Comparing methods with experiment: C44

gray tin (Sn). Calculations give 34.1 GPa with HSE06 hybrid DFT, 27.75 GPa with DFT (PBEsol), 34.23 GPa with DFT-LDA, 25.92 GPa with DFT (PBE) and 37 GPa with PBE0. Measurements give 36.2 GPa (gray tin, 300 K), 32 GPa (inelastic neutron scattering data) and 36 GPa (gray tin (α), single crystal).

nitratine (NaNO3) (R-3c). Calculations give 16.4 GPa with PET-OMAD-S (machine-learned potential), 12.47 GPa with MACE-MPA-0 (machine-learned potential), 19.5 GPa with DFT-LDA, 14.56 GPa with DFT (PBEsol) and 16.7 GPa with r2SCAN meta-GGA. Experiment gives 11.97 GPa (ultrasonic) and 11.3 GPa (nitratine, single crystal, 298 K).

rock-salt PbSe (Fm-3m). Calculations give 19 GPa with HSE06 hybrid DFT, 17.53 GPa with DFT (PBEsol), 16.1 GPa with revPBE+D3, 18.3 GPa with r2SCAN meta-GGA and 18.6 GPa with LAK. In the lab it is 15.91 GPa (298 K).

urea (CH4ON2). Calculations give 9.2 GPa with r2SCAN+rVV10. Experiment gives 6.2 GPa (293 K, adiabatic constants).

YbB6 (Pm-3m). Calculations give 42.2 GPa with r2SCAN meta-GGA. Experiment gives 41 GPa (single crystal, 200 K, ultrasonic).

Pd (Fm-3m). Calculations give 42.1 GPa with BLYP, 63.17 GPa with r2SCAN meta-GGA, 77.16 GPa with DFT (PBEsol), 84.22 GPa with DFT-LDA and 71.2 GPa with rev-vdW-DF2. In the lab it is 71.6 GPa (fcc) and 71.1 GPa (single crystal).

Cu (Fm-3m). Calculations give 75.82 GPa with EAM (force field), 78.29 GPa with DFT (PBE), 83.77 GPa with PET-OMAD-S (machine-learned potential), 100.3 GPa with DFT-LDA and 92.13 GPa with DFT (PBEsol). In the lab it is 75.6 GPa (cubic, single crystal) and 75.4 GPa (fcc).

hexagonal ReB2 (P63/mmc). Calculations give 292 GPa with PBE0, 292 GPa with HSE06 hybrid DFT, 278 GPa with DFT (PBEsol), 278 GPa with r2SCAN meta-GGA and 285 GPa with DFT-LDA. In the lab it is 269 GPa (hexagonal ReB2 type, 295 K, resonant ultrasound spectroscopy).

K2SeBr6 (Fm-3m). Calculations give 12.5 GPa with r2SCAN+rVV10, 9.82 GPa with r2SCAN meta-GGA, 8.83 GPa with PET-OMAD-S (machine-learned potential) and 9.35 GPa with DFT (PBEsol). Measurements give 9.3 GPa (Brillouin scattering / ultrasonics).

rhodochrosite (MnCO3) (R-3c). Calculations give 40.2 GPa with HSE06 hybrid DFT, 38.3 GPa with B3LYP, 37.7 GPa with AM05, 33.2 GPa with DFT (PBE) and 47.8 GPa with DFT-LDA. Measurements give 44.5 GPa (Brillouin scattering).

MgCu2 (Fd-3m). Calculations give 60.2 GPa with DFT (PBEsol), 46.7 GPa with r2SCAN meta-GGA and 53.54 GPa with PET-OMAD-S (machine-learned potential). In the lab it is 42.3 GPa.

rock-salt KCl (Fm-3m). Calculations give 6.38 GPa with DFT (PBEsol), 6.6 GPa with DFT (PBE), 6.8 GPa with HSE06 hybrid DFT, 6.8 GPa with PBE0 and 6.37 GPa with DFT-LDA. Experiment gives 6.27 GPa (sylvite, single crystal, 298 K), 6.31 GPa (NaCl type, single crystal, 298 K, adiabatic) and 6.2 GPa (rock-salt, single crystal, 293 K).